Compound  Symmetry  System  Method  Theoretical band gap [eV]  experiment
BiKO6Ti2  Amm2  -  HSE06  4.05  K0.5Bi0.5TiO3 (alloy, P4mm): optical gap = 3.01 eV (ceramic, direct, UV-visible)
Cu3Ge4TcO12  R-3  -  r2SCAN  1.09  -
Bi2MgS4  R-3m  -  HSE06+D3  1.63  -
As3Be4Na  P4/mmm  -  PBE  0.20  -
PRuSr  P4/nmm  spin polarisation off  r2SCAN  0.00  -
HgIn2S3Se  R-3m  -  HSE06 with spin-orbit coupling  1.05  -
CuLuMg3S5  P3m1  -  HSEsol  1.19  -
AlCs2H3  P63mc  -  HSE06 with spin-orbit coupling  2.20  -
AsBa3N  Pnma  -  r2SCAN+rVV10  0.52  -
Rb2Te  P63/mmc  -  HSE06  2.27  Rb2Te (phase not stated): band gap = 3.3 eV
Cl2NbO  C2/m  -  HSE06  1.64  -
C2CsN3  C2  -  r2SCAN+rVV10  2.91  -
Rb3AuO2  P42/mnm  -  HSE06  3.39  -
Fe2SbO6  Cm  -  r2SCAN  0.55  -
wurtzite BeTe  -  -  HSE06  2.92  BeTe (F-43m): band gap = 2.8 eV (indirect)
Fe2Mo3N6  P-31m  -  r2SCAN  0.00  -
InSe3Si  P-31m  -  HSE06  1.64  -
Cl4SSe3Ti3  P1  -  HSEsol  0.82  -
GaInTe4Tl2  I-42m  -  HSE06  1.12  GaInTe4Tl2 (alloy, I4/mcm): band gap = 0.88 eV (photocurrent spectrum)
F6Rh  R-3  -  r2SCAN  1.27  -
EuMg2Si2  P4/mmm  -  r2SCAN  0.00  -
WFeB  Pnma  -  r2SCAN  0.00  -
Zr6CuSn  Fm-3m  -  r2SCAN  0.00  -
Gd3S6Sc  P21/m  -  PBE  0.63  -
cubic Li2S  -  -  PBEsol  3.20  -
AgAuF4  I4/mcm  -  vdW-DF3-opt2  0.89  -
Cs3NiO5Se  P-1  -  r2SCAN+U  1.86  -
BSV2  P63/mmc  -  r2SCAN  0.00  -
Ir2La5Sn  I4/mcm  -  PBE  0.00  -
K2AgV2F14  P21  -  r2SCAN+U+rVV10  0.91  -
Na2TlAs  Fm-3m  -  r2SCAN  0.41  -
TlBiSeI2  P21/m  -  r2SCAN+rVV10  1.73  -